According to r2SCAN meta-GGA, ZnCdBeS₃ in #8 has a crystallographic density D_x of 4.055 g/cm³, an average nearest-neighbor distance ⟨d_NN⟩ of 2.224 angstrom, a unit cell dimension a of 12.59 angstrom, a b-axis lattice constant of 3.747 angstrom, a lattice parameter c of 5.445 angstrom and a lattice angle β of the conventional cell of 115.6 °.
At the r2SCAN meta-GGA level, Sc₄P₃Se in #221 shows a crystallographic density D_x of 3.811 g/cm³, an average nearest-neighbor distance ⟨d_NN⟩ of 2.676 angstrom, a unit cell dimension a of 5.351 angstrom and a P-site bond length averaged over the 6 nearest neighbours of 2.676 angstrom.
At the r2SCAN meta-GGA level, Li2AuGa in F-43m shows a crystallographic density D_x of 7.920 g/cm³, an average nearest-neighbor distance ⟨d_NN⟩ of 2.673 angstrom, a unit cell dimension a of 6.174 angstrom and a Ga-site bond length averaged over the 8 nearest neighbours of 2.673 angstrom. When it is measured, a = 6.188 Å.
According to r2SCAN meta-GGA, Ni₂CuMo in #25 has a crystallographic density D_x of 9.578 g/cm³, an average nearest-neighbor distance ⟨d_NN⟩ of 2.519 angstrom, a unit cell dimension a of 2.532 angstrom, a b-axis lattice constant of 4.226 angstrom, a lattice parameter c of 4.486 angstrom and a Cu-site bond length averaged over the 12 nearest neighbours of 2.571 angstrom.
According to r2SCAN meta-GGA, Mg₆S₂Te₃Se in #1 has a crystallographic density D_x of 3.275 g/cm³, an average nearest-neighbor distance ⟨d_NN⟩ of 2.556 angstrom, a unit cell dimension a of 7.441 angstrom, a b-axis lattice constant of 7.475 angstrom, a lattice parameter c of 7.482 angstrom and a Mg-site bond length averaged over the 4 nearest neighbours of 2.649 angstrom.
According to r2SCAN meta-GGA, InHf₂N in #166 has a crystallographic density D_x of 12.04 g/cm³, an average nearest-neighbor distance ⟨d_NN⟩ of 2.456 angstrom, a unit cell dimension a of 3.225 angstrom, a lattice parameter c of 22.32 angstrom and a minimum distance from In to any other atom of 3.089 angstrom.
At the r2SCAN meta-GGA level, BiAgMgBa in #216 shows a crystallographic density D_x of 6.648 g/cm³, an average nearest-neighbor distance ⟨d_NN⟩ of 3.386 angstrom, a unit cell dimension a of 7.819 angstrom and a Mg-site bond length averaged over the 8 nearest neighbours of 3.386 angstrom.
At the r2SCAN meta-GGA level, NiZr₂As₄ in #115 shows a crystallographic density D_x of 7.150 g/cm³, an average nearest-neighbor distance ⟨d_NN⟩ of 2.558 angstrom, a unit cell dimension a of 3.805 angstrom, a lattice parameter c of 8.676 angstrom and a Ni-site bond length averaged over the 4 nearest neighbours of 2.277 angstrom.
According to HSE06 hybrid DFT, γ-Ni₂SiO₄ (+0.8% biaxial strain in the (110) plane) has a crystallographic density D_x of 5.290 g/cm³, an average nearest-neighbor distance ⟨d_NN⟩ of 1.775 angstrom, a smallest first-neighbour distance of silicon of 1.658 angstrom, a distance from Si to its farthest first-shell neighbor of 1.659 angstrom and a strain along the (110) plane normal of -0.637 %. Experimentally, unstrained Ni2SiO4 (spinel, Fd-3m) has a density of 5.35 g/cm³.
At the HSE06 hybrid DFT level, Mn₂La₂O₃S₂ in #139 shows a crystallographic density D_x of 5.433 g/cm³, an average nearest-neighbor distance ⟨d_NN⟩ of 2.335 angstrom, a unit cell dimension a of 4.081 angstrom, a lattice parameter c of 18.34 angstrom and a S-site bond length averaged over the 4 nearest neighbours of 2.705 angstrom.
According to r2SCAN meta-GGA, GaInPSb in #25 has a crystallographic density D_x of 5.165 g/cm³, an average nearest-neighbor distance ⟨d_NN⟩ of 2.568 angstrom, a unit cell dimension a of 4.226 angstrom, a b-axis lattice constant of 4.251 angstrom, a lattice parameter c of 12.07 angstrom and a P-site bond length averaged over the 4 nearest neighbours of 2.487 angstrom.
According to r2SCAN meta-GGA, Ti4IrAu in P4/mmm has a crystallographic density D_x of 9.944 g/cm³, an average nearest-neighbor distance ⟨d_NN⟩ of 2.746 angstrom, a unit cell dimension a of 3.037 angstrom, a lattice parameter c of 10.51 angstrom and an Au-site bond length averaged over the 12 nearest neighbours of 2.908 angstrom.